Simulation summary

HSE06 predicts that In$_{2}$Hf$_{3}$N$_{4}$ (space group P$\bar{3}$m1, trigonal) has a theoretical band gap of 0.00 eV. Experimentally, unstrained AuCu (P4/mmm) has a volume of 14.39 Å³/atom (diffraction). PBEsol gives AuCu (space group Pm-3m) (-1.2% biaxial strain in the (001) plane) a volume of 14.2 Å³ per atom. PBEsol gives HfPdCo (space group I4mm) a net magnetic moment of 0.30 μB per atom. PET-MAD-S 1.6 (machine-learned potential) gives InTlF$_{6}$ (space group R$\bar{3}$, rhombohedral) (keeping the BiTlF$_{6}$ lattice) a bulk modulus of 14 GPa. r2SCAN gives Ta$_{5}$Mn$_{4}$Co (space group P4/mmm, tetragonal) a spin polarisation near the Fermi level of 30.93 %, a shear modulus (Hill average) of 119.6 GPa, a Young's modulus (Hill average) of 308.9 GPa, an elastic constant C11 of 460.8 GPa, an elastic constant C12 of 135.8 GPa and an elastic constant C13 of 144.2 GPa. PBEsol gives IrYF6 (space group R-3) a formation energy of -2.66 eV per atom. PET-OMat-S (machine-learned potential) gives Y$_{2}$Hf$_{3}$NbRh$_{6}$ (space group I4mm, tetragonal) a shear modulus (Hill average) of 30.66 GPa, a Young's modulus (Hill average) of 85.24 GPa, an elastic constant C11 of 188.3 GPa, an elastic constant C12 of 84.74 GPa, an elastic constant C13 of 104.8 GPa and an elastic constant C33 of 204.2 GPa. Measurements on HfFe6Ge6 (P6/mmm) find an ordered moment of 1.9 μB (for Fe, powder neutron diffraction at low temperature). WC predicts that HfFe$_{6}$Ge$_{6}$ (space group P6/mmm, hexagonal) has a density of states within about 0.4 eV of the Fermi level of 0.975 states/eV per atom, a spin polarisation near the Fermi level of -40.75 % and a largest spin moment on one atom of 1.345 μB. PBEsol predicts that intermetallic SmAg2Zn (space group C2/c) has a volume of 20.5 Å³ per atom. PBEsol predicts that In$_{4}$GaP$_{4}$Bi (space group R3m, rhombohedral) has a volume of 26.5 Å³ per atom. r2SCAN gives Ti$_{3}$Pt$_{3}$Ge$_{2}$Si (space group Imm2, orthorhombic) ((001) biaxial strain, ε = -0.8%) a longest distance from Pt to its first shell of neighbours of 2.606 Å and a strain normal to the (001) plane of 0.973 %. r2SCAN gives Sc$_{3}$HfN$_{4}$ (space group Cmmm, orthorhombic) (-2% uniaxial deformation along [001]) a theoretical band gap of 0.00 eV. r2SCAN gives Fe$_{2}$Ni$_{9}$As (space group P4/mmm, tetragonal) a formation energy of -0.13 eV per atom. PET-OMat-S (machine-learned potential) gives ZnAlSbSe (space group R3m, rhombohedral) an elastic constant C44 of 24.89 GPa, a Poisson's ratio (Hill average) of 0.272, a longitudinal speed of sound in a polycrystal of 4.307 km/s, a transverse speed of sound in a polycrystal of 2.411 km/s and an elastic Debye temperature of 266.0 K. MACE-MPA-0+D3(BJ) (machine-learned potential) gives Ba$_{2}$Ca$_{2}$Cd$_{2}$AsPBi$_{2}$ (space group Cm, monoclinic) a volume of 30.1 Å³ per atom. AM05 predicts that CsGeO$_{6}$I (space group P312, trigonal) has an elastic constant C33 of 58.59 GPa, an elastic constant C44 of 12.87 GPa, a Poisson's ratio (Hill average) of 0.297, a longitudinal speed of sound in a polycrystal of 4.372 km/s, a transverse speed of sound in a polycrystal of 2.350 km/s and an elastic Debye temperature of 301.0 K. SCAN+rVV10 gives B$_{6}$As$_{5}$Sb (space group Cm, monoclinic) a theoretical smallest direct gap of 1.269 eV. r2SCAN gives V7Cr6 (space group R-3m) (+4.5% biaxial strain in the (0001) plane) (remark: doubtful: the average over energy may be far from the value at the Fermi level itself, and can even change the other way) a density of states within about 0.4 eV of the Fermi level of 0.956 states/eV per atom. r2SCAN predicts that Ag3Ga2 (space group P-3m1) has a density of 8.180 g/cm³, a mean distance to the nearest neighbour of 2.607 Å, a lattice constant a of 4.546 Å, a lattice constant c of 5.251 Å and a mean distance from the Ag site to its first shell of neighbours of 2.844 Å. r2SCAN+D3(BJ) gives C12H16Cl2AuN4O2 (space group P-1) (at 2 GPa) a lattice constant a of 3.566 Å, a lattice constant b of 7.716 Å, a lattice constant c of 12.21 Å, a density of 2.584 g/cm³, a mean distance to the nearest neighbour of 1.240 Å and a shortest distance from Cl to its first shell of neighbours of 2.515 Å. LDA predicts that SrAu$_{3}$Al$_{2}$ (space group P6/mmm, hexagonal) has a theoretical band gap of 0.00 eV. PET-MAD-S 1.6 (machine-learned potential) predicts that Ba$_{2}$Au$_{6}$Tl$_{5}$Pb (space group Pm, monoclinic) has a volume of 26.8 Å³ per atom. PBEsol gives UCd$_{2}$O$_{5}$ (space group C2/c, monoclinic) ((001) biaxial strain, ε = +2%) a static dielectric constant of 15.2. r2SCAN predicts that AgCdPS4 (space group I-4) has a formation energy of -0.45 eV per atom.